Simulation summary

Crystal & Space group & Case & Method & Result & lab value \\
\hline
SiO2 & Cc & at 3 GPa & r2SCAN & a-axis lattice constant 4.966 Å; length of lattice vector b 8.163 Å; lattice parameter c 7.955 Å; crystallographic density Dx 2.482 g/cm^3; nearest-neighbor distance averaged over all atoms 1.603 Å; shortest center-to-vertex distance in the O coordination polyhedron 1.596 Å & SiO2 (Cc): a = 18.49, b = 4.991 Å (single crystal, single-crystal X-ray diffraction, on the paper's own axes); SiO2 (low tridymite (monoclinic), Cc) at ambient pressure: density = 2.27 g/cm³ (293 K) \\
ordered Mg0.75Zn0.25O & P4/mmm & -0.8% biaxial strain in the (001) plane & PBEsol & a-axis lattice constant 2.968 Å; lattice parameter c 8.503 Å; crystallographic density Dx 4.484 g/cm^3; nearest-neighbor distance averaged over all atoms 2.099 Å; shortest center-to-vertex distance in the O coordination polyhedron 2.099 Å; maximum first-shell O–neighbour separation r_max 2.147 Å & - \\
w-AlN & - & - & PBEsol & a-axis lattice constant 3.113 Å; lattice parameter c 4.982 Å; crystallographic density Dx 3.256 g/cm^3; nearest-neighbor distance averaged over all atoms 1.891 Å; shortest center-to-vertex distance in the N coordination polyhedron 1.891 Å; maximum first-shell N–neighbour separation r_max 1.903 Å & a = 3.11, c = 4.975 Å (hcp), density = 3.26 g/cm³ (point group 6mm) \\
GaAlAs2 & R-3m & - & r2SCAN & a-axis lattice constant 3.758 Å; lattice parameter c 18.33 Å; crystallographic density Dx 5.479 g/cm^3; nearest-neighbor distance averaged over all atoms 2.640 Å & - \\